DFT results

According to HSE12, CuAg in Fd-3m has a calculated VBM–CBM gap of 0.00 eV.
According to DFT (PBEsol), Ta3V3CN2 in P3m1 has a formation energy of -0.83 eV atom⁻¹.
According to DFT (PBEsol), TaAu in P4/nmm has a mean density of states in a window of roughly ±0.2 eV centred on E_F of 0.769 states/eV per atom and an avg. Fermi velocity v_F of 5.153 10⁵ m/s.
According to WC, MgY2Zn in Fm-3m has a calculated VBM–CBM gap of 0.00 eV.
At the HSE06+BSE level, HfGe2TiO8 in Cmmm shows a refractive index n at 589 nm with electron-hole interaction of 2.237.
According to DD-RSH-CAM+SOC, wolframite-type ScTaO4 in P2/c has a calculated smallest valence-to-conduction band gap at the same k-point of 7.115 eV.
According to DFT (r2SCAN), Ga2Al3P3As2 in Imm2 has a formation energy of -0.61 eV atom⁻¹.
According to DFT (PBEsol), Ti4C5 in I4/m (with the lattice vectors of Ti4O5) has a calculated VBM–CBM gap of 0.00 eV.
At the PBEsol+DMFT level, Ru2Ni in I4/mmm shows a largest persistent d-electron local moment in the paramagnet of 0.155 μ_B, a maximum instantaneous local moment of a d shell of 1.587 μ_B and a quasiparticle mass enhancement of 1.417.
According to DFT (PBEsol), CsLuSTe in R3m (with the lattice vectors of CsLaSTe) has a total (electronic + ionic) dielectric constant of 19.9.
According to CHGNet 0.3.0 (machine-learned potential), yttrium niobate (YNbO4) in P2/c (under uniaxial strain of +2.4% in the [100] direction) (remark: without LO-TO splitting) has a highest Γ-point phonon frequency of 728 cm-1. In experiments on unstrained YNbO4 (M fergusonite (monoclinic), C2/c), the highest zone-centre phonon is 815 cm⁻¹ (powder, Raman-active modes only, Raman spectroscopy).
At the hybrid DFT (HSE06) level, HfFeIrTl in F-43m (remark: doubtful) shows a calculated VBM–CBM gap of 0.42 eV.
According to optPBE-vdW, HfZrS2Te2 in P3m1 has a mean density of states in a window of roughly ±0.2 eV centred on E_F of 0.216 states/eV per atom, a polycrystalline shear modulus in the Voigt-Reuss-Hill approximation of 13.78 GPa, an isotropic Young's modulus in the Voigt–Reuss–Hill (VRH) scheme of 35.09 GPa, an elastic tensor component C11 of 87.42 GPa, an elastic tensor component C12 of 20.28 GPa and an elastic tensor component C13 of 8.79 GPa.
According to PET-MAD-S 1.6 (machine-learned potential), BeGeN2 in I-42d has a minimum optical phonon frequency ω_min at the Γ point (imaginary modes negative) of 266.2 cm-1, a Tr(κ_L)/3 at room temperature of 77.55 W/mK, a lattice thermal conductivity κ_⊥ (normal to c) at room temperature of 75.70 W/mK, a κ_L,c(300 K) of 81.25 W/mK and a mean κ_lat of the monoisotopic crystal at room temperature of 93.86 W/mK.
According to HISS, TaRh2B4 in Immm has a mean density of states in a window of roughly ±0.2 eV centred on E_F of 0.164 states/eV per atom.
At the hybrid DFT (HSE06) level, LaCoAs in I4_1md shows an elastic tensor component C44 of 53.48 GPa, a highest spin magnetic moment among all atomic sites of 1.722 μ_B, a Poisson's ratio (Voigt–Reuss–Hill average) of 0.229, a polycrystalline longitudinal sound velocity of 4.820 km s⁻¹, a S-wave velocity of the polycrystalline material of 2.859 km s⁻¹ and a θ_D^el of 338.2 K.
At the hybrid DFT (HSE06) level, Al2Tl2SSe3 in P3m1 shows a calculated VBM–CBM gap of 0.33 eV.
At the PET-OMat-S (machine-learned potential) level, LaRuNAs in P4/nmm shows an elastic tensor component C44 of 73.14 GPa, a Poisson's ratio (Voigt–Reuss–Hill average) of 0.300, a polycrystalline longitudinal sound velocity of 5.364 km s⁻¹, a S-wave velocity of the polycrystalline material of 2.867 km s⁻¹ and a θ_D^el of 367.1 K.
According to DFT (r2SCAN), CaZnGa4O8 in F-43m has a Tr(κ_L)/3 at room temperature of 7.586 W/mK and a mean κ_lat of the monoisotopic crystal at room temperature of 7.625 W/mK.
At the hybrid DFT (HSE06) level, MgCd3SeTe2S in Pm shows a mean separation ⟨d⟩ between tellurium and its 4 closest neighbors of 2.786 angstrom and a mean separation ⟨d⟩ between sulfur and its 4 closest neighbors of 2.591 angstrom.
At the DFT (r2SCAN) level, Hf3MoZr2C2N4 in Amm2 shows a cell volume per atom of 11.9 Å^3/atom.
At the hybrid DFT (HSE06) level, MnRu2Sb in Fm-3m shows a minimum optical phonon frequency ω_min at the Γ point (imaginary modes negative) of 198.6 cm-1.
At the RPA@r2SCAN level, ScZn2 in Cmmm shows a formation energy of -0.35 eV atom⁻¹.
At the SCAN0 level, cubic BaF2 in Fm-3m (started as C2/m) shows a calculated VBM–CBM gap of 9.76 eV. Experiment gives BaF2 (Fm-3m) a band gap of 10.6 eV (probably a direct gap, at 298 K, by two-photon absorption).
According to DFT (PBEsol), Ba2SeS5 in C2 has a reciprocal of the direction-averaged inverse hole effective mass of 0.741 m_e and a highest phonon frequency at q = 0 for the cell used in the calculation of 466.4 cm-1.
According to DFT (PBEsol), NbIr7 in Fm-3m has a minimum optical phonon frequency ω_min at the Γ point (imaginary modes negative) of 101.5 cm-1, a dimensionless electron–phonon coupling λ_el-ph of 0.443 and an electronic mean free path at room temperature of 7.356 nm.
According to DFT (PBEsol), MoNb2TaC4 in Pmm2 has a mean density of states in a window of roughly ±0.2 eV centred on E_F of 0.411 states/eV per atom, a polycrystalline shear modulus in the Voigt-Reuss-Hill approximation of 215.7 GPa, an isotropic Young's modulus in the Voigt–Reuss–Hill (VRH) scheme of 532.8 GPa, a Poisson's ratio (Voigt–Reuss–Hill average) of 0.235, a polycrystalline longitudinal sound velocity of 7.956 km s⁻¹ and a S-wave velocity of the polycrystalline material of 4.683 km s⁻¹.
At the hybrid DFT (HSE06) level, SrCaAuBi in F-43m shows a calculated smallest valence-to-conduction band gap at the same k-point of 0.418 eV.
According to DFT (r2SCAN), InGa2P2As in Cm has an electron effective mass m* of 0.08 m_e.
According to rev-vdW-DF2, LiTlS in P4/nmm has a polycrystalline shear modulus in the Voigt-Reuss-Hill approximation of 10.47 GPa, an isotropic Young's modulus in the Voigt–Reuss–Hill (VRH) scheme of 27.77 GPa, an elastic tensor component C11 of 59.41 GPa, an elastic tensor component C12 of 10.46 GPa and an elastic tensor component C13 of 20.75 GPa.
At the LC-ωPBE level, Ag2HgSiS4 in Pmn2_1 shows a calculated smallest valence-to-conduction band gap at the same k-point of 6.764 eV.
At the rVV10 level, Hf2SnS4Se2 in P-3m1 (strained +5.4% in shear between [0001] and [1-100]) shows a calculated smallest valence-to-conduction band gap at the same k-point of 0.817 eV.